Calculated properties

cubic Hf3Si (Pm-3m) / HSE06 (remark: doubtful: it includes the strain energy of another functional's geometry) / energy of formation -0.24 eV per atom
hexagonal SrAg2Sn3 (P6/mmm) / MACE-MPA-0 (machine-learned potential) / lowest optical phonon at the zone centre (negative if imaginary) -26.88 cm⁻¹
hexagonal Mg2TaAlB8 (P6/mmm) / MS0 / density of states within about 0.4 eV of the Fermi level 0.138 states/eV per atom
monoclinic Ba2AgAuSb2 (Pc), uniaxial strain ∥ [100]: +1%, transverse dimensions constant / r2SCAN / mean distance to the nearest neighbour 3.058 Å / shortest distance from Sb to its first shell of neighbours 2.763 Å / longest distance from Sb to its first shell of neighbours 2.788 Å
rhombohedral Pb2ZrTaO6 (R3m) / AM05 / density of states within about 0.2 eV of the Fermi level 0.422 states/eV per atom
hexagonal KNbSe2 (P6_3/mmc) / HSE06 / calculated smallest direct gap 1.376 eV
rhombohedral LuZnPO (R-3m) / r2SCAN / lattice constant a 3.821 Å / lattice constant c 29.86 Å / density 7.583 g/cm³ / mean distance to the nearest neighbour 2.269 Å / shortest distance from P to its first shell of neighbours 2.343 Å / longest distance from P to its first shell of neighbours 2.548 Å
1T-VSe2, shear strain of +4.5% between the [1-100] and [11-20] directions / HISS (remark: doubtful: the cells may be in different spin or electronic states, so their differences needn't come from the stated change) / net moment 0.37 μB per atom
rhombohedral Cu5Pb (R32) / SevenNet-0 (machine-learned potential) (remark: without LO-TO splitting) / top optical phonon 200 cm⁻¹
tetragonal MgHg4STe4 (I-4m2), +0.75% equibiaxial strain in (001) / HSE06 / calculated band gap 0.51 eV
CdSc3O (Pm-3m) / MACE-MPA-0 (machine-learned potential) / longitudinal speed of sound in a polycrystal 6.083 km/s / transverse speed of sound in a polycrystal 3.729 km/s / elastic Debye temperature 473.8 K
Tl2KGaF6 (Fm-3m) / PBEsol / energy of formation -2.36 eV per atom
Hg6SSe2Te3 (Pm) / r2SCAN (remark: without LO-TO splitting) / top optical phonon 230 cm⁻¹
orthorhombic LaZn2AlGe (Imm2) / LDA / density of states within about 0.2 eV of the Fermi level 0.323 states/eV per atom
tetragonal ordered Ba0.8Ca0.2Se (I4/mmm) / r2SCAN / calculated band gap 2.30 eV
rhombohedral LaAlB2O6 (R-3) / SevenNet-0 (machine-learned potential) / elastic constant C44 43.89 GPa / Poisson's ratio (Hill average) 0.317 / longitudinal speed of sound in a polycrystal 7.086 km/s / transverse speed of sound in a polycrystal 3.665 km/s / elastic Debye temperature 553.8 K
AuGeP2 (I-42d), on the lattice of CuGeP2 / HSE06 / calculated band gap 0.00 eV
ScAu5Si (P4/mmm) / SOGGA / energy of formation -0.35 eV per atom
rhombohedral RaGa2H6 (R3m) / HSE06 (remark: doubtful) / hole mass (harmonic mean over directions) 1.260 m_e
monoclinic Fr4Ag3AuS4 (C2/m) / r2SCAN / calculated band gap 2.06 eV
monoclinic BaPb2V6O18 (C2), shear strain of +3% between the [001] and [010] directions / HSE06 (remark: without LO-TO splitting) / top optical phonon 1022 cm⁻¹
trigonal Pt2AgGa2 (P-3m1) / HISS / volume 17.1 Å³ per atom
orthorhombic Al3GaC2O2 (Fmm2), ε_[010] = +1.6%, uniaxial / HISS / calculated band gap 2.58 eV
BaCaAu2Ag2 (P-3m1), at 2 GPa / HSE06 (remark: without LO-TO splitting) / top optical phonon 180 cm⁻¹
tetragonal VPd3Cu2 (P4/mmm) / MS-PBEl / energy of formation -0.19 eV per atom
rhombohedral Be2Mg2Se3Te (R3m), ε_[1-100] = +2%, uniaxial / MACE-MPA-0 (machine-learned potential) / energy relative to the unstrained cell 1.587 meV/atom / uniaxial stress, positive in tension 1.078 GPa
orthorhombic InGa2AlAs4 (Pmm2), +2.4% (100) biaxial strain, out-of-plane dimension fixed / SevenNet-0 (machine-learned potential) / lowest optical phonon at the zone centre (negative if imaginary) 52.40 cm⁻¹
rhombohedral ordered PbSe0.5Te0.5 (R-3m) / HSEsol / calculated band gap 0.77 eV [lab value: PbSe0.5Te0.5 (alloy, Fm-3m): band gap = 0.3 eV (300 K, optical gap)]
monoclinic SnTiO3 (P2_1/m) / rVV10 (remark: doubtful) / mean electron mass 1.75 electron masses
CrVO4-type InVO4 / r2SCAN+rVV10 / calculated smallest direct gap 3.577 eV
orthorhombic VNb2TaC4 (Pmmm) / HSE06 (remark: doubtful: it includes the strain energy of another functional's geometry) / energy of formation -0.63 eV per atom
BeSn4SSe4 (R3m), on the lattice of BeZn4SSe4 / r2SCAN (remark: without LO-TO splitting) / top optical phonon 429 cm⁻¹